As measured, Na3Sn2ClF6 (R-3c) has a band gap of 3.88 eV (UV-vis-NIR diffuse reflectance). an optimally tuned hybrid with spin-orbit coupling predicts that rhombohedral Na3Sn2ClF6 [R-3c] (geometry: r2SCAN) has a calculated Eg of 5.8 eV.

As measured, TeO2 (P41212) has an optical gap of 3.69 eV (from a Tauc plot for an indirect gap, at room temperature, by diffuse reflectance, on a powder). HSE06 with spin-orbit coupling gives alpha-TeO2 (geometry: r2SCAN) a calculated Eg of 4.1 eV.